θ-Al2O3 (space group C2/m), -1.5% biaxial strain in the (001) plane | HSE06@PBE | computed band-gap energy 6.67 eV; vs measured: unstrained Al2O3 (θ, C2/m): band gap = 7.4 eV
TiO2 (space group R-3m) | HSE06 | computed band-gap energy 4.90 eV; vs measured: TiO2 (phase not stated): band gap = 3.0 eV (298 K)
Hf1 O9 Pb3 Ti1 Zr1 (space group P3m1), biaxially strained by -1% in the (0001) plane | revPBE | computed band-gap energy 2.83 eV
Pb2 Se6 Sn1 Zr1 (space group Cm), +2.25% [100]/[010] shear strain | r2SCAN | computed band-gap energy 1.02 eV
C16 Zr2Ni (space group I4/mcm), +1.6% biaxial strain in the (001) plane | WC | computed band-gap energy 0.00 eV; vs measured: unstrained Zr2Ni (I4/mcm): band gap = 0 eV (a metal, no gap)
S7 Se1 Ta1 W3 (space group P3m1) | LDA | computed band-gap energy 0.00 eV
rock-salt RbBr (space group Fm-3m), at 2 GPa | GW (G0W0 from PBE) | computed band-gap energy 6.94 eV; vs measured: RbBr (Fm-3m) at ambient pressure: optical gap = 6.6 eV (lowest absorption peak)
Pt1 S2 Se2 Ta1 (space group P-3m1) | PBE | computed band-gap energy 0.00 eV
InAlSb2 (space group R3m) | PBE | computed band-gap energy 0.18 eV
PbTiCl3I3, sheet, +1.6% biaxial strain in its plane | HSEsol | computed band-gap energy 2.32 eV
MgZnTe2 (space group R3m) | HSE06@PBE | computed band-gap energy 2.17 eV
Co1 Ru2 Sn1 (space group P4/mmm) | r2SCAN | computed band-gap energy 0.00 eV
Cu1 Mn1 O2 (space group P-1), P = 10 GPa | PBEsol (remark: doubtful: the gap is so narrow that the bands may be crossed or inverted) | computed band-gap energy 0.12 eV
C2 Si1 Ti1 (space group P3m1), +3.6% biaxial strain in (0001), no Poisson relaxation | WC | computed band-gap energy 1.16 eV
Cs3As5O9 (space group P31m) | PBE | computed band-gap energy 3.19 eV
ordered GaSe0.75S0.25 (space group P3m1) | LDA | computed band-gap energy 0.89 eV
SnGeSi2O8 (space group Pm) | mBJ | computed band-gap energy 3.74 eV
Mg2TiZrO6 (space group R3) | PBE | computed band-gap energy 3.78 eV
Ba1 Ge2 O5 (space group P-1) | LDA | computed band-gap energy 2.21 eV
I1 Tl1, two-dimensional crystal | PBEsol | computed band-gap energy 2.48 eV
S3 Sn1 Sr1 (space group Pnma), under uniaxial strain of +4.5% in the [100] direction, other dimensions fixed | HSEsol | computed band-gap energy 1.65 eV
Ge3Si5 (space group Pmm2), +2% biaxial strain in the (001) plane | PBE0 (remark: doubtful: the step to a band edge, which was taken from another method's bands, may not hold here) | computed band-gap energy 1.32 eV
cubic perovskite YAlO3 (space group Pm-3m) | PBE0 | computed band-gap energy 5.15 eV
In3Al2GaSe6, sheet, +2.25% biaxial strain in its plane | GLLB-SC | computed band-gap energy 2.83 eV